InVO4 (space group Cmcm) by r2SCAN+D3 → bulk modulus K 88 GPa [measured: bulk modulus 69 GPa (powder, synchrotron X-ray diffraction in a diamond-anvil cell)]
Na2Te (space group Fm-3m) by vdW-DF-cx → E_form -0.92 eV atom⁻¹ [measured: formation enthalpy -1.156 eV/atom (cubic, 298 K)]
zinc-blende InSb (space group F-43m) by PBE0 → bulk modulus K 45 GPa [measured: bulk modulus 47 GPa (zincblende)]
wurtzite CdS by PBE0 → stiffness matrix element C33 93.9 GPa, stiffness matrix element C44 16.2 GPa, stiffness matrix element C66 17.9 GPa [measured: C33 94.4 GPa (greenockite, single crystal, 298 K), C44 15 GPa (greenockite, 298 K), C66 16.05 GPa (hexagonal, single crystal)]
RbCuZrSe3 (space group Cmcm) by RPBE → cell length a 3.979 Å, cell parameter along the b axis 16.066 Å, c-axis length 10.371 Å [measured: a = 3.895 Å (single crystal, 293 K, single-crystal X-ray diffraction, on the paper's own axes)]
rutile-type NiF2 by HSEsol → stiffness matrix element C33 236 GPa, stiffness matrix element C44 47.3 GPa, stiffness matrix element C66 108 GPa [measured: C33 220.8 GPa (300 K, ultrasonic pulse superposition), C44 46.5 GPa (300 K, ultrasonic pulse superposition), C66 99.4 GPa (300 K, ultrasonic pulse superposition)]
Lu2O3 (space group Ia-3) by PBE+D3 → computed minimum direct band gap 3.61 eV [measured: band gap 5.5 eV]
hexagonal LaBr3 by r2SCAN → volume 31.8 Å3/atom [measured: volume 30.98 Å³/atom (diffraction)]
chalcopyrite ZnSnAs2 by r2SCAN → G (polycrystalline average) 35.6 GPa, aggregate Young's modulus 89.8 GPa, isotropic Poisson ratio ν 0.260, stiffness matrix element C11 93.3 GPa, stiffness matrix element C12 46.7 GPa, stiffness matrix element C13 46.3 GPa [measured: Young's modulus 98 GPa]
GdPt (space group Pnma) by vdW-DF-cx → cell length a 7.050 Å, cell parameter along the b axis 4.484 Å, c-axis length 5.571 Å [measured: a = 7.088, b = 4.499, c = 5.591 Å (polycrystal, diffraction, on the paper's own axes)]
Cr5Ge3 (space group I4/mcm) by MS2 → local spin moment on Cr 2.51 μ_B
V2GeC (space group P63/mmc) by AM05 → G (polycrystalline average) 113 GPa, aggregate Young's modulus 286 GPa, isotropic Poisson ratio ν 0.261, stiffness matrix element C11 319 GPa, stiffness matrix element C12 129 GPa, stiffness matrix element C13 147 GPa